Simulation summary

| Formula | Symmetry | Functional | Volume [Å3/atom] | experiment |
|---|---|---|---|---|
| AlAsGaIn$_3$P$_4$ | Cm | PET-OMat-S+D3(BJ) (machine-learned potential) | 24 | - |
| ordered Zr$_{0.5}$Ti$_{0.5}$Te$_2$ | P2/m | PBE+D3(BJ) | 27 | - |
| Si$_2$TiV | Immm | DFT (PBEsol) | 13 | - |
| Ge$_5$Si$_6$Sn | P31m | SevenNet-l3i5 (machine-learned potential) | 23 | - |
| CdAsP | I212121 | WC | 23 | - |
| GeSSe$_5$Sn$_2$ | Cm | PET-OMat-S+D3(BJ) (machine-learned potential) | 24 | - |
| AlB2-type CaGa$_2$ | P6/mmm | DFT (PBE) | 23 | - |
| VSi | Amm2 | DFT (PBE) | 13 | - |
| S$_4$SnZr | C2/m | PBE+D3(BJ) | 22 | - |
| AuCuAl4 | I422 | PET-OMat-S (machine-learned potential) | 16 | - |
| AsNbPTa | Imm2 | SevenNet-l3i5 (machine-learned potential) | 17 | - |
| alpha-GeTe | - | DFT-LDA | 26 | GeTe (Fm-3m): volume = 27.27 Å³/atom (diffraction) |